crystal; symmetry; system; experiment; method; remark; result
Y3PtAl3Sn2; P-62m, hexagonal; lattice fixed to that of Y3CoAl3Sn2; -; GGA-PBEsol; -; calculated band gap 0.00 eV
SnSi2; C2/m; -; -; r2SCAN meta-GGA; -; calculated Eg^dir 0.829 eV
TiPdPtTe3Se3; R3, rhombohedral; -; -; optB88-vdW; doubtful: the cell and its end members may not have kept one structure; E_mix (ref. Ti2PdTe3Se3 and PdPt2Te3Se3, both R3) 38.98 meV per atom
Cs2BaCl4; I4/mmm, tetragonal; -; -; HSE06 hybrid DFT; -; atomic volume 45.0 Å3/atom
Ni5Ag; P4/mmm, tetragonal; -; -; OFR2; -; "density of states within about 0.2 eV of the Fermi energy 1.333 states/eV per atom; spin polarisation in the vicinity of the Fermi level -73.97 %; largest on-site spin moment 0.682 Bohr magnetons"
K2FeGeTe4; I-42m, tetragonal; -; -; GGA-PBEsol; -; E_f -0.39 eV per atom
RbGaPH; P63mc; -; -; GGA-PBEsol; -; directionally averaged hole effective mass (harmonic mean) 0.876 m₀
AgBC4PN3; R3m, rhombohedral; -; -; PBEsol+D3(BJ); doubtful; me* 3.30 m₀
Fe6ZnGe; P4/mmm, tetragonal; under biaxial strain of -1.6% in the (001) plane; -; GGA-PBEsol; -; lowest zone-center optical phonon frequency (negative if imaginary) 151.4 1/cm
NaLiZrSe3; C2/m, monoclinic; under biaxial strain of -0.8% in the (001) plane; -; GGA-PBEsol; -; calculated Eg^dir 1.222 eV
Sc3As2S; P-3m1, trigonal; ε_biax = +3.6% in the (0001) plane, all other strains zero; -; PET-OMAD-S (machine-learned potential); without LO-TO splitting; highest phonon wavenumber at q = 0 (without LO–TO splitting) 275 1/cm
TaNi3; Pm-3n; -; -; DFT-LDA; -; calculated band gap 0.00 eV
LiPd2Cu9; P-3m1, trigonal; -; -; GGA-PBEsol; -; atomic volume 12.0 Å3/atom
BaSrGeSe4; Pm, monoclinic; -; -; GGA-PBEsol; -; E_f -1.32 eV per atom
V4Co4SiGe3; P-43m; at 4 GPa; -; evGW0@PBEsol; -; calculated Eg^dir 1.379 eV
ordered Cs1.5K0.5Te; P-4m2, tetragonal; -; -; r2SCAN meta-GGA; -; E_f -1.22 eV per atom
YSbO4; Cmmm, orthorhombic; -; -; mBJ; -; me* 0.42 m₀
KZn2BO3Br2; R32, rhombohedral; -; -; SevenNet-0 (machine-learned potential); -; bulk modulus B 27 GPa
Sb3GaS4Te2; Cm, monoclinic; lattice fixed to that of In3GaS4Te2; -; HISS; doubtful; calculated band gap 0.36 eV
fcc Ca; -; -; C44 = 14 GPa (single crystal), Poisson's ratio = 0.31 (fcc, polycrystal, derived from measured elastic moduli); DFT-LDA; -; "stiffness matrix element C44 12.41 GPa; νH 0.327"
1T-TiTe2; P-3m1; -; a = 3.764 Å (CdI2 type, X-ray diffraction), density = 6.34 g/cm³ (hexagonal); r²SCAN+D3(BJ); -; "lattice constant a 3.781 Å; lattice constant c 6.538 Å; crystal density 6.218 g cm⁻³; average distance from each atom to its closest neighbor 2.761 Å; minimum first-shell distance around Ti 2.761 Å; maximum first-shell bond length around titanium 2.761 Å"
PbB2S2OF2; Cm, monoclinic; -; -; rVV10; -; E_f -1.68 eV per atom
Mn5Fe; P-62m, hexagonal; -; -; GGA-PBEsol; -; atomic volume 10.2 Å3/atom
AuInPd; F-43m, cubic; -; -; r2SCAN meta-GGA; -; "density of states within about 0.4 eV of the Fermi energy 0.426 states/eV per atom; largest normal-mode wavenumber at the simulation cell's Brillouin-zone center 166.9 1/cm"
Mn2RhGe; P4/mmm, tetragonal; -; -; GGA-PBEsol; -; bulk modulus B 202 GPa
HfTe2; P63mc, hexagonal; -; -; DFT-LDA; -; atomic volume 28.1 Å3/atom
tetragonal LaVO4; -; at p = 1.5 GPa; LaVO4 (monoclinic monazite, P21/c) at ambient pressure: band gap = 3.5 eV (powder); DD-r²SCANH+SOC; -; calculated band gap 5.66 eV
Ta2GaC MAX phase; P63/mmc, hexagonal; -; -; HSEsol; -; atomic volume 13.9 Å3/atom
Zn4S2SeTe; Pm, monoclinic; uniaxial [100] strain of +0.8%; -; GGA-PBEsol; -; calculated Eg^dir 0.864 eV
P; R-3m, rhombohedral; at p = 4 GPa; P (Cmce) at ambient pressure: volume = 19.03 Å³/atom (293 K, diffraction); HSE06+D3; -; atomic volume 20.2 Å3/atom
BeCd2Zn2Se5; Imm2; -; -; SCAN+rVV10; -; directionally averaged hole effective mass (harmonic mean) 0.286 m₀
AuPbBi; P3m1; -; -; GGA-PBEsol; without LO-TO splitting; highest phonon wavenumber at q = 0 (without LO–TO splitting) 120 1/cm